First-principles data

Formula  Symmetry  System  Method  Average volume per atom [Å^3/atom]  observed
Ti2V2Si3Pd  Pm  +1% uniaxial strain along [001]  MACE-MPA-0 (machine-learned potential)  14.7  -
ZnMgGe2O6  R3  +4.5% biaxial strain in the (0001) plane  rigid-ion Morse (force field)  10.5  -
ordered Bi2S1.5Te1.5  P2/m  -  PBE+D3(BJ)  29.6  -
HgSrPBr  Pmm2  -  PBE+D3(BJ)  29.3  -
Sc4Ga3BN8  Pm  at 1.5 GPa  PET-OMat-S (machine-learned potential)  12.3  -
silicon dioxide  P1  +1% biaxial strain in the (001) plane  PET-MAD-S 1.6 (machine-learned potential)  17.2  unstrained SiO2 (P1): volume 14.74 Å³/atom (diffraction)
BaSe2  I4/mmm  -  MACE-MPA-0+D3(BJ) (machine-learned potential)  33.9  BaSe2 (C2/c): volume 33.10 Å³/atom (diffraction)
ordered Ge0.5Si2.5N4  Pm  -3% biaxial strain in the (001) plane  PET-OMAD-S+D3(BJ) (machine-learned potential)  10.2  -
In4AlP5  R3m  +2% uniaxial strain along [0001]  GGA-PBEsol  24.6  -
betaII-lithium orthovanadate  -  -  PET-OMat-S+D3(BJ) (machine-learned potential)  10.5  volume 10.65 Å³/atom (diffraction)
Hf2PbSnO6  Amm2  -  DFT-LDA  13.7  -
TiHfSr2O6  P4/mmm  -  CHGNet 0.3.0 (machine-learned potential)  13.2  -